DFT results

Task: estimate the PBE0 result for cubic silver oxide.
Answer: calculated band gap 1.74 eV
Measurements on Ag2O (Pn-3m) find a band gap of 1.2 eV (300 K).

Q: What does LDA give for anatase titanium dioxide [I4_1/amd] (at 6 GPa)?
A: The calculated band gap is 1.92 eV.
Measurements on TiO2 (I41/amd) at ambient pressure find a band gap of 3.4 eV.

Task: estimate the revTPSS result for HMnO2 [Cmcm].
Answer: calculated band gap 0.00 eV

Task: estimate the HSE06 result for WHfS4 [P-6m2] (-0.8% biaxial strain in the (0001) plane) (remark: doubtful: the step to a band edge, which was taken from another method's bands, may not hold here).
Answer: calculated band gap 0.00 eV

Task: estimate the HSE06@PBE result for Ga2AlP3 [I-4m2] (+1.5% biaxial strain in the (001) plane, other dimensions held).
Answer: calculated band gap 2.22 eV

Q: What does PBEsol give for GaAl4As5 [Cm] (-3% uniaxial strain along [001])?
A: The calculated band gap is 1.06 eV.

Task: estimate the PBE0 result for ordered Ge0.2Si0.8C [P3m1].
Answer: calculated band gap 3.02 eV

Task: estimate the r2SCAN+rVV10 result for PdNiSi [Amm2].
Answer: calculated band gap 0.00 eV

Q: What does PBE+D3(BJ) give for MoPtS4 [P-6m2]?
A: The calculated band gap is 0.00 eV.

Q: What does PBE give for Y2Sc3N5 [R-3m] (-1.5% biaxial strain in the (0001) plane)?
A: The calculated band gap is 0.00 eV.

Task: estimate the rSCAN result for V2SSe2 [P-3m1] (at 2 GPa).
Answer: calculated band gap 0.00 eV

Q: What does TASK give for InGaO3 [R-3] (+1.6% uniaxial strain along [0001])?
A: The calculated band gap is 3.28 eV.
Experiment gives unstrained InGaO3 (β-Ga2O3 type, C2/m) a band gap of 3.3 eV (approximate).